Tl2ClI (Amm2) by DFT-PBEsol -> average high-frequency dielectric constant 6.483, long-wavelength index of refraction (isotropic average) 2.546
zinc-blende GaN (F-43m) by DFT-PBEsol -> average high-frequency dielectric constant 5.951, long-wavelength index of refraction (isotropic average) 2.439, birefringence (ne − no) 0.000 [measured: electronic permittivity = 5.35 (zinc blende, single crystal, 300 K), refractive index = 2.3 (zincblende, at 1550 nm)]
GeSi3O8 (C2/m), +1% biaxial strain in the (100) plane by DFT-PBE -> average high-frequency dielectric constant 3.701, long-wavelength index of refraction (isotropic average) 1.924
lithium iodide (LiI) (P63mc), (0001) in-plane biaxial strain of +2.4% by DFT-PBEsol -> average high-frequency dielectric constant 3.151, long-wavelength index of refraction (isotropic average) 1.775, birefringence (ne − no) 0.020 [measured: unstrained LiI (Fm-3m): electronic permittivity = 3.8 (tabulated), refractive index = 1.955 (at 589.3 nm)]
NiK2Cl4 (P4/mmm) by DFT-PBEsol (remark: doubtful) -> average high-frequency dielectric constant 2.762, long-wavelength index of refraction (isotropic average) 1.662
chalcopyrite silver gallium sulfide (I-42d), I-42d starting geometry by DFT-PBEsol (remark: doubtful) -> average high-frequency dielectric constant 7.545 [measured: electronic permittivity = 5.7 (chalcopyrite)]
zinc-blende AlAs (F-43m), +1.5% biaxial strain in the (001) plane, other dimensions held by DFT-PBE -> average high-frequency dielectric constant 9.812 [measured: unstrained AlAs (sphalerite, F-43m): electronic permittivity = 8.16 (extrapolated to high frequency)]
YAgCs2Cl6 (Fm-3m) by DFT-PBEsol -> average high-frequency dielectric constant 3.317, long-wavelength index of refraction (isotropic average) 1.821, birefringence (ne − no) 0.000, wavenumber of the lowest-lying optical phonon at the Brillouin zone centre (negative if imaginary) 10.11 cm-1
vacancy-ordered double perovskite cesium hexachloroplumbate(IV), under an applied pressure of 3 GPa by DFT-PBE (remark: doubtful) -> average high-frequency dielectric constant 3.753, long-wavelength index of refraction (isotropic average) 1.937
potassium tantalate (KTaO3) (Pm-3m), (001) in-plane biaxial strain of +1.6% by DFT-PBE -> average high-frequency dielectric constant 5.419, long-wavelength index of refraction (isotropic average) 2.328, birefringence (ne − no) -0.015 [measured: unstrained KTaO3 (Pm-3m): electronic permittivity = 4.3 (single crystal, infrared reflectivity); unstrained KTaO3 (cubic perovskite, Pm-3m): refractive index = 2.24 (single crystal, paraelectric phase)]
Tl3AsS3 (R3m), +1% biaxial strain in the (11-20) plane by DFT-PBEsol (remark: doubtful) -> average high-frequency dielectric constant 11.07, long-wavelength index of refraction (isotropic average) 3.328
Ga7BP8 (Pm) by DFT-PBEsol (remark: doubtful) -> average high-frequency dielectric constant 10.74, long-wavelength index of refraction (isotropic average) 3.277
Li2NaH3 (P-3m1), [11-20] axis strained uniaxially by -2% by PBE+D4 -> average high-frequency dielectric constant 3.722
Al2ScYN4 (Pmm2) by DFT-PBE (remark: doubtful) -> average high-frequency dielectric constant 8.199
Al3Ga2As5 (I-4m2), (001) in-plane biaxial strain of -1.6% by DFT-PBE (remark: doubtful) -> average high-frequency dielectric constant 11.26, long-wavelength index of refraction (isotropic average) 3.356
titanium dioxide (TiO2) (Fd-3m), +2.25% (001) biaxial strain, out-of-plane dimension fixed by DFT-PBE -> average high-frequency dielectric constant 3.213, long-wavelength index of refraction (isotropic average) 1.792, birefringence (ne − no) -0.022 [measured: unstrained TiO2 (anatase, I41/amd): refractive index = 2.554 (at 589 nm); unstrained TiO2 (rutile, P42/mnm): electronic permittivity = 7, size of the birefringence = 0.287 (visible)]
AlY3N4 (P-43m) by DFT-PBEsol (remark: doubtful) -> average high-frequency dielectric constant 6.754, long-wavelength index of refraction (isotropic average) 2.599
CdRh2O4 (Fd-3m) by DFT-PBE (remark: doubtful) -> average high-frequency dielectric constant 9.664, long-wavelength index of refraction (isotropic average) 3.109
PbGe2SiO8 (Cmmm) by DFT-PBEsol (remark: doubtful) -> average high-frequency dielectric constant 5.124, long-wavelength index of refraction (isotropic average) 2.264
ScCdS2Cl (P2/m) by DFT (LDA) (remark: doubtful) -> average high-frequency dielectric constant 8.734, long-wavelength index of refraction (isotropic average) 2.955
ScNaCs2Br6 (Fm-3m), in the Cs2NaScI6 lattice by DFT-PBEsol -> average high-frequency dielectric constant 2.907, long-wavelength index of refraction (isotropic average) 1.705, birefringence (ne − no) 0.000
NaK2Cl3 (P-3m1) by DFT-PBEsol -> average high-frequency dielectric constant 2.400, long-wavelength index of refraction (isotropic average) 1.549, birefringence (ne − no) 0.003
wurtzite cadmium sulfide (P63mc), (11-20) in-plane biaxial strain of +2.4% by DFT-PBEsol (remark: doubtful) -> average high-frequency dielectric constant 6.373, long-wavelength index of refraction (isotropic average) 2.524 [measured: unstrained CdS (P63mc): electronic permittivity = 5.32; unstrained CdS (wurtzite, P63mc): refractive index = 2.506 (at 589 nm, 293 K)]
HfO2 (P42/nmc) by DFT-PBEsol -> average high-frequency dielectric constant 4.989, long-wavelength index of refraction (isotropic average) 2.233, birefringence (ne − no) -0.115 [measured: HfO2 (phase not stated): electronic permittivity = 4 (from refractive index squared), refractive index = 1.95 (infrared)]